Simulation summary

compound, space group, case, theory, remark, result, experimental value
WCrO6, P4/mmm, -, DFT (PBE), -, crystal density 5.252 g/cc; average nearest-neighbor distance 1.850 angstrom; unit-cell parameter a 3.757 angstrom; unit-cell edge length c 7.432 angstrom; ⟨d⟩ from the Cr site to its 6 NNs 1.853 angstrom, -
B27 TiSi, -, "under uniaxial strain of +3% in the [010] direction, other dimensions fixed", DFT (PBE), -, theoretical band gap Eg 0.00 eV, "unstrained TiSi (Pnma): band gap = 0 eV (metallic, no gap)"
cubic TiC, -, at 6 GPa, PET-OMat-S (machine-learned potential), -, mean atomic volume 10.0 Å^3/atom, TiC (Fm-3m) at ambient pressure: volume = 10.13 Å³/atom (diffraction)
2H-SnS2, P-3m1, "+5.4% shear, axes [1-100] and [0001]", DFT (PBEsol), -, theoretical lowest direct bandgap 1.586 eV, "unstrained SnS2 (CdI2 type (C6), P-3m1): smallest direct gap = 2.88 eV (direct transition, optical absorption)"
SiSe2, Ibam, same cell size and shape as SiS2, PBE+D3(BJ), -, hole effective mass mh* harmonically averaged over directions 1.038 m₀, -
AlB3N2P2, Pmm2, -, PBEsol+D3(BJ), -, hole effective mass mh* harmonically averaged over directions 0.338 m₀, -
HfNbC2, P-6m2, -, DFT (PBE), -, frequency of the lowest Γ-point optical mode (negative values denote imaginary frequencies) 86.37 1/cm, -
rock-salt BaSe, Fm-3m, +2.4% biaxial strain in the (001) plane, DFT (PBEsol), -, elastic strain energy 12.29 meV/atom; avg. in-plane stress (+ = tension) 2.106 GPa, -
SrCo4Zn2, I4/mcm, -, DFT (PBE), -, maximum local spin moment 1.440 μB, -
GaAlP2, P-4m2, ε_biax = +1% in the (001) plane, DFT-LDA, doubtful, electron effective mass m* 0.28 m₀, -
Pt2AuAg, P2/m, "+5.4% shear, axes [010] and [001]", PET-MAD-S 1.6 (machine-learned potential), -, elastic strain energy 4.743 meV/atom; shear stress σs 1.824 GPa, -
PbAl2HfO6, P4/mmm, -, DFT (PBEsol), doubtful, hole effective mass mh* harmonically averaged over directions 0.458 m₀, -
SnPbO2, Cmc2_1, ε_biax = +4.5% in the (001) plane, GW (G0W0@PBE), -, theoretical lowest direct bandgap 2.008 eV, -
Sn3SSe5, P3m1, -, optB88-vdW, -, stiffness matrix element C13 17.56 GPa; stiffness matrix element C33 28.06 GPa; stiffness matrix element C44 9.34 GPa; isotropic Poisson ratio (VRH) 0.268, -
AgHgSbS3, Cc, same cell size and shape as AgHgAsS3, DFT-LDA, -, theoretical band gap Eg 0.54 eV, -
In2PbHfO4, P-3m1, -, MACE-MPA-0 (machine-learned potential), -, isotropic shear modulus μ (Hill approximation) 14.56 GPa; isotropic Young's modulus in the Voigt–Reuss–Hill (VRH) scheme 37.57 GPa; stiffness matrix element C11 122.7 GPa; stiffness matrix element C12 40.31 GPa; stiffness matrix element C13 4.98 GPa; stiffness matrix element C33 21.92 GPa, -